Calculated properties

D022 Ga₃Nb by r²SCAN → V/N 16 Å^3/atom [experimental value: volume = 15.69 Å³/atom (diffraction)]
NaCl-type AsTb by r²SCAN+rVV10 → V/N 25 Å^3/atom [experimental value: volume = 24.73 Å³/atom (diffraction)]
rhombohedral AgF₂Li [R3̄m] by HSE06 → V/N 12 Å^3/atom
orthorhombic FO₃V₂ [Cmcm] by r²SCAN+U+rVV10 → V/N 10 Å^3/atom